Calculated properties

Formula; Symmetry; Case; Method; Heat of formation [eV per atom]; measured
Y3CuTe5; Pbam; -; r²SCAN; -1.36; -
K3Mn5Al2Ge2O18; C2/m; -; r2SCAN+rVV10; -2.29; -
CuAuSeO₄; Imma; -; r2SCAN+rVV10; -0.41; -
Rh3PtZn3Ge; R3m; -; r²SCAN; -0.57; -
rock-salt VN; Fm-3m; -; r²SCAN; -1.22; formation enthalpy -217.3 kJ/mol (B1)
BaB₂C₄; Cmcm; -; r2SCAN+rVV10; -0.29; -
MnV₁₁N₆H₂; Pm; -; r²SCAN; -0.93; -
In₉B; P-1; -; r²SCAN; 0.03; -
Cs3RbPb2Sn2; Ibca; -; r2SCAN+rVV10; -0.40; -
Co2Ni13; P-1; -; r²SCAN; 0.00; -
CoSb2Te5; P1; -; r2SCAN+rVV10; -0.12; -
Mg2P2O7; P42/ncm; -; r2SCAN+rVV10; -2.66; -
KTcPO₅; C2; -; HSE06; -1.99; -
RuPoBr6; P1; -; r2SCAN+rVV10; -0.42; -
PON; I212121; -; r²SCAN; -1.28; PON (alloy, I-42d): formation enthalpy -1.284 eV/atom (298 K, high-temperature solution calorimetry in sodium molybdate melt)
CaFe15As32; C2/m; -; r²SCAN; -0.10; -
TaMo₂C₂; Pnma; -; r²SCAN; -0.34; -
PdHfO₄; Cmmm; -; r²SCAN; -2.05; -
Rb2K2ZrPo4; C2/c; -; r²SCAN; -1.05; -
Zr₃AlB₈; P6/mmm; -; r²SCAN; -0.76; -
YMg₃N₃; Pnma; -; r²SCAN; -1.04; -
YTi₄N₅; P3; -; r²SCAN; -1.85; -
Y₂MoN₃; Pm; -; r²SCAN; -1.47; -
BaCaPtAs₂; Pnma; -; r²SCAN; -1.21; -
BaY₂Te₄; P2/m; spin polarization neglected; r²SCAN; -1.81; -
FeVO4; Pc; -; r2SCAN+U; -2.00; FeVO4 (P-1): formation enthalpy -277.72 kcal/mol (298 K)
Zn₄SiN₄; Pnma; -; r²SCAN; -0.37; -
FeSc₂TaS₆; P6₃/mcm; -; r2SCAN+rVV10; -1.46; -
CaCSbF; Pm; -; r²SCAN; -1.79; -
CaSn₂P₂; P-3m1; -; r²SCAN; -0.57; -
Nb₃Mo₉Mn₈C₄; R32; -; r²SCAN; -0.07; -
AuGe2BO6; P-1; -; r²SCAN; -1.68; -